DFT (PBE) gives Nb (Im-3m) a volume of 18.4 Å3/atom. Measurements on it find a volume of 18.07 Å³/atom (diffraction). DFT (PBE) gives GaIn2BiO6 (R3, no. 146) a volume of 13.3 Å3/atom. PET-MAD-S 1.6 (machine-learned potential) predicts that ordered In0.25Al0.5Ga0.25As0.75Sb0.25 (Cm, no. 8) (Cm chemical order, 46% hetero-pairs) has a volume of 25.8 Å3/atom. PET-OMat-S (machine-learned potential) gives cobalt (Fm-3m, no. 225) a volume of 10.9 Å3/atom. In experiments on Co (Fm-3m), the volume is 11.13 Å³/atom (diffraction). PET-MAD-S 1.6 (machine-learned potential) predicts that ordered W0.125Mo0.875 (P2/m, no. 10) has a volume of 15.8 Å3/atom. PET-OMAD-S (machine-learned potential) predicts that Mg3Zn2CdS3Se3 (P31m) (-2.4% uniaxial strain along [0001]) has a volume of 23.2 Å3/atom. PBE+SOC gives rock-salt germanium monosulfide (Fm-3m, no. 225) a volume of 20.1 Å3/atom. In the lab, GeS (Pnma) shows a volume of 20.48 Å³/atom (diffraction). DFT (PBE) gives ordered Sc0.5Al0.5N (R-3m, no. 166) a volume of 10.0 Å3/atom.